compound, space group, case, observed, method, result
L10 TiGa, P4/mmm, -, -, r2SCAN, density 6.33 g/cm³; energy above competing phases -18 meV/atom; cohesive energy 4.29 eV/atom; states at Fermi level 0.61 per eV per atom
Nb3Tl, Pm-3n, -, -, PBEsol, density 10.91 g/cm³; states at Fermi level 1.47 per eV per atom
monoclinic NaSbS2, C2/c, -, -, r²SCAN+rVV10, energy of formation -0.81 eV per atom
InAl3, Pm-3m, -, -, "PBEsol, fully quasi-harmonic", mean linear thermal expansion at 300 K in the full quasi-harmonic approximation by PBEsol 35.0 10⁻⁶/K
ThRhSb, F-43m, -, -, HSE06+D3, theoretical band gap 1.22 eV
Rb2AgTaS4, Fddd, -, -, r²SCAN+rVV10, shear modulus 10 GPa; Young's modulus 25 GPa
Ca2YNbO6, P21/c, -, -, r2SCAN, energy of formation -3.40 eV per atom
Ir2ZnB2, I4/mmm, -, -, r2SCAN, density 14.10 g/cm³; energy above competing phases -82 meV/atom; cohesive energy 5.97 eV/atom; states at Fermi level 0.13 per eV per atom
double perovskite Cs2LiLuCl6, -, -, -, r²SCAN+rVV10, density 4.01 g/cm³; energy above competing phases -27 meV/atom; cohesive energy 4.08 eV/atom
NaCuTe, P4/nmm, -, -, r2SCAN, energy of formation -0.59 eV per atom
CaPtSi (210) surface, P213, -, -, r2SCAN, work function 3.91 eV
K2TiF6, P-3m1, -, -, HSE06, theoretical least direct gap 7.14 eV
Cs2SnF6, P-3m1, -, -, r2SCAN, electronic permittivity 2.25
NaLuO2, R-3m, -, -, r2SCAN, "hole mass in the heaviest direction 11.34 mₑ; density-of-states mass of the holes 4.24 mₑ; holes' distance to the next band at their edge 0.00 eV; holes' least distance to the next band, among the states near their edge 0.00 eV"
K2Zn(CO3)2, R-3m, -, -, r2SCAN, density 3.31 g/cm³; energy above competing phases 11 meV/atom; cohesive energy 4.97 eV/atom
Ir2CdB2, I4/mmm, -, -, r2SCAN, density 13.87 g/cm³; cohesive energy 5.76 eV/atom; states at Fermi level 0.224 per eV per atom
Ba2TaN3, C2/c, -, -, r²SCAN+rVV10, bulk modulus 70 GPa
KMgAs, P4/nmm, -, -, HSE06, theoretical least direct gap 2.00 eV; theoretical band gap with spin-orbit coupling 1.86 eV
D019 WIr3, P63/mmc, -, -, PBEsol, phonon-limited resistivity at 300 K along the best direction 14.14 μΩ cm; ratio of the highest to the lowest resistivity by direction 1.22; phonon-limited resistivity at 77 K by Ziman's formula 2.27 μΩ cm; rise of the phonon-limited resistivity with temperature at 300 K 0.36 % per K; Drude lifetime of the electrons at 300 K 11.8 fs; plasma energy in PBEsol 5.08 eV
half-Heusler YPdSb, -, -, -, r²SCAN+rVV10, volume 23.4 Å³ per atom
YCuS2, P3m1, temperature: 300, -, Boltzmann equation in PET-OMAD (on a structure that the potential relaxed and DFT didn't), "mean lattice thermal conductivity at 300 K by the Boltzmann equation in a learned potential 5.10 W/(m K); lattice thermal conductivity in its best direction at 300 K by the Boltzmann equation in a learned potential 5.30 W/(m K); lattice thermal conductivity in its worst direction at 300 K by the Boltzmann equation in a learned potential 4.70 W/(m K); ratio of the best direction's lattice thermal conductivity to the worst's at 300 K by the Boltzmann equation in a learned potential 1.13; mean lattice thermal conductivity with one isotope of each element at 300 K by the Boltzmann equation in a learned potential 5.10 W/(m K); mean width of the phonons, as a share of their frequency, at 300 K by the Boltzmann equation in a learned potential 2.3 %"
elpasolite Cs2LiYBr6, -, -, band gap 5.7 eV, HSE06, theoretical band gap 5.28 eV
LiHg3, P63/mmc, -, -, PBEsol, resistivity at 300 K of a square wire 8 nm wide 23.7 μΩ cm
rock-salt ZrAs, -, -, -, "PET-OMat, Reuss's bound at 300 K (on a structure that the potential relaxed and DFT didn't)", Reuss bulk modulus at 300 K by a learned potential 116 GPa
double perovskite Ba2YBiO6, Fm-3m, -, -, r2SCAN, density 6.97 g/cm³; energy above competing phases 7 meV/atom; cohesive energy 5.42 eV/atom
RbCu2TaTe4, Ama2, -, -, r²SCAN+rVV10, bulk modulus 23 GPa
KGaGe, P63/mmc, -, -, "r²SCAN, of the electrons alone, at long wavelengths", birefringence 2.534; refractive index 4.118
L12 ScAl3, Pm-3m, -, "bulk modulus 99 GPa (L1_2, 298 K)", "PBEsol, Reuss's bound at 300 K", Reuss bulk modulus at 300 K by PBEsol 87 GPa
Ba2BiBr, R-3m, -, -, HSE06, theoretical least direct gap 1.45 eV
K2Mg(CO3)2, R-3m, -, "bulk modulus 57 GPa (single crystal, synchrotron single-crystal XRD in a diamond-anvil cell)", r2SCAN, bulk modulus 64 GPa; shear modulus 28 GPa; Young's modulus 73 GPa
ScPtSi, Pnma, -, -, r2SCAN, root-mean-square Fermi velocity 5.17 10⁵ m/s
Rb2GeF6, P-3m1, -, volume 15.61 Å³/atom (diffraction), r2SCAN, volume 15.6 Å³ per atom